Computed values

When tetragonal NiCu2Hg [P4/mmm, no. 123] is calculated with PBE, the V/N is 13.8 A^3/atom.

We ran PBE on Nb7Fe6C8 [P6/m] and found that its magnetization M is 0.26 μB per atom.

When hexagonal BaCdMn2O6 [P-6m2, no. 187] is calculated with r2SCAN, the calculated VBM–CBM gap is 0.79 eV.

We ran MACE-MPA-0 (machine-learned potential) on cubic Cs2SnBr6 [Fm-3m, no. 225] (cell parameters taken from Cs2SnI6) and found that its compression modulus is 2 GPa.

When orthorhombic TlBiO3 [Pbcm, no. 57] (cell parameters taken from TlVO3) is calculated with HSE06, the calculated lowest direct bandgap is 1.703 eV.

We ran LDA on trigonal InGa3N4 [P3m1, no. 156] (+0.5% equibiaxial strain in (0001)) and found that its strain energy per atom is 0.697 meV atom⁻¹ and its mean biaxial stress (tension positive) is 1.816 GPa.

When triclinic Co2Ir2NiCu3 [P1, no. 1] (-0.8% equibiaxial strain in (001)) is calculated with PBE, the near-Fermi-level density of states (DOS, window half-width ≈ 0.4 eV) is 1.092 states/eV per atom, the spin polarization near the Fermi level is -37.07 %, the largest on-site spin moment is 1.823 Bohr magnetons, the strain energy per atom is 2.108 meV atom⁻¹ and the mean biaxial stress (tension positive) is -3.464 GPa.

We ran PBE on rhombohedral GaBAs2 [R3m, no. 160] and found that its ΔH_f is 0.04 eV per atom.

When ZnPbS2 [Pmmn] is calculated with PBEsol, the conduction-band effective mass is 0.28 m₀.

When monoclinic Al3B4N7 [Cm, no. 8] (pressure: 4 GPa) is calculated with r2SCAN+rVV10, the V/N is 9.8 A^3/atom.

We ran rigid-ion Morse (force field) on cubic Ba2ZrSnO6 [Fm-3m, no. 225] (-1% equibiaxial strain in (001)) and found that its V/N is 14.2 A^3/atom.

We ran optB88-vdW on Ta4NbC5 [I4/mmm] and found that its ΔH_f is -0.69 eV per atom.

We ran PBE+D3(BJ) on trigonal W3MoS3Se5 [P3m1, no. 156] (-1.2% equibiaxial strain in (0001)) and found that its conduction-band effective mass is 0.57 m₀.

We ran PET-OMat-S (machine-learned potential) on Ba2YCu3O8 [P4/mmm] (+0.75% biaxial strain in the (100) plane) and found that its V/N is 12.9 A^3/atom.

As measured, AlCu (C2/m) has a volume of 14.03 Å³/atom (diffraction). We ran MACE-MPA-0 (machine-learned potential) on cubic AlCu [Pm-3m, no. 221] and found that its V/N is 13.2 A^3/atom.

We ran PBEsol on trigonal Cd4Zn2SSe5 [P3m1, no. 156] (-1.5% equibiaxial strain in (0001)) and found that its hole effective mass m_h* harmonically averaged over directions is 0.224 m₀, its strain energy per atom is 3.757 meV atom⁻¹ and its mean biaxial stress (tension positive) is -1.439 GPa.